* chalcopyrite lithium indium telluride: r2SCAN0 E_form -0.88 eV per atom
* Re2C (space group P63/mmc, No. 194): PBE0 E_form -0.14 eV per atom
* wurtzite cadmium selenide: r2SCAN-L E_form -0.72 eV per atom; vs lab value: formation enthalpy -141.9 kJ/mol (α, 298.15 K, from vapour pressure at 813-1013 K, Knudsen effusion)
* rhombohedral nickel subsulfide: rVV10 E_form -0.35 eV per atom; vs lab value: formation enthalpy -216 kJ/mol (298 K)
* hexagonal palladium silicide: BEEF-vdW E_form -0.63 eV per atom; vs lab value: formation enthalpy -240.2 kJ/mol
* RbCaF3 (space group Pm-3m): vdW-DF3-opt2 E_form -3.63 eV per atom
* rock-salt europium sulfide (space group Fm-3m, No. 225): LAK E_form -2.37 eV per atom; vs lab value: formation enthalpy -443.5 kJ/mol, or -2.298 eV/atom (rock-salt, 298 K)
* rock-salt lithium chloride (space group Fm-3m, No. 225): r2SCAN+D3 E_form -2.14 eV per atom; vs lab value: formation enthalpy -408.7 kJ/mol (298.15 K)
* Sr2CuO2Cl2 (space group I4/mmm): r²SCAN E_form -2.38 eV per atom
* BaGa2Ge2O8 (space group P21/c, No. 14): r2SCAN+D3 E_form -2.23 eV per atom
* Tl2Te (space group C2/c): PET-OMATPES (a learned potential that was trained on r2SCAN), at its own relaxed structure and not DFT's E_form -0.38 eV per atom; vs lab value: formation enthalpy -80.3 kJ/mol (298 K)
* yellow-phase cesium lead iodide: PBEsol E_form -1.01 eV per atom; vs lab value: formation enthalpy -538.9 kJ/mol (solution calorimetry in DMSO)
* omega-tungsten diboride: LDA E_form -0.38 eV per atom
* Tl3VS4 (space group I-43m): vdW-DF2 E_form -0.81 eV per atom
* Heusler Pd2MnSn: BEEF-vdW, with its ensemble's spread E_form -0.44 eV per atom
* LiSrBO3 (space group P21/c, No. 14): revPBE+D3 E_form -2.67 eV per atom
* orthorhombic PdSe2 (space group Pbca): HSE06 E_form -0.41 eV per atom
* SrSeO4 (space group P21/c): r2SCAN+D4 E_form -1.90 eV per atom; vs lab value: formation enthalpy -1142.6 kJ/mol (298 K)
* Rh2VSn (space group I4/mmm, No. 139): rVV10 E_form -0.35 eV per atom
* In2BP3O12 (space group P63/m): HSE06 E_form -2.22 eV per atom
* D022 VNi3 (space group I4/mmm): HSEsol E_form -0.16 eV per atom
* MgB4 (space group Pnma): RPBE E_form -0.14 eV per atom; vs lab value: formation enthalpy -105.1 kJ/mol (298 K)
* A15 Nb3Au: LAK E_form -0.09 eV per atom
* sodium beta-alumina (NaAl11O17): MS2 E_form -3.07 eV per atom
* Sc5Sn3 (space group P63/mcm): rev-vdW-DF2 E_form -0.72 eV per atom
* ErCl3 (erbium chloride) (space group C2/m, No. 12): RPBE E_form -2.30 eV per atom; vs lab value: formation enthalpy -959.5 kJ/mol
* rhombohedral bismuth ferrite: revPBE E_form -1.09 eV per atom
* β-triniobium octabromide: vdW-DF3-opt2 E_form -0.97 eV per atom
* Pb2Nb2O3(SeO3)4 (space group C2/c, No. 15): HSEsol E_form -1.52 eV per atom
* AlB2-type lutetium diboride (space group P6/mmm, No. 191): vdW-DF-cx E_form -0.78 eV per atom
* C15 GdFe2: vdW-DF3-opt2 E_form -0.10 eV per atom; vs lab value: formation enthalpy -34.79 kJ/mol (298 K, solution calorimetry in molten Al)
* L12 Pd3Sn: optB86b-vdW E_form -0.52 eV per atom